crystal & space group & system & method & calculated E_g (direct) [eV] & experiment \\
\hline
GeSi2O6 & C222 & +2% uniaxial strain along [001], other dimensions held & LDA & 4.529 & - \\
AlB5N6 & P-6m2 & - & HSEsol & 3.933 & - \\
NaCl-type RbBr & - & 3 GPa & GW (G0W0 from PBE) & 7.020 & RbBr (rocksalt, Fm-3m) at ambient pressure: band gap = 7.4 eV \\
SiO2 & I-4m2 & - & SCAN & 6.450 & SiO2 (P42/mnm): optical gap = 8.75 eV (single crystal, 290 K, optical absorption threshold) \\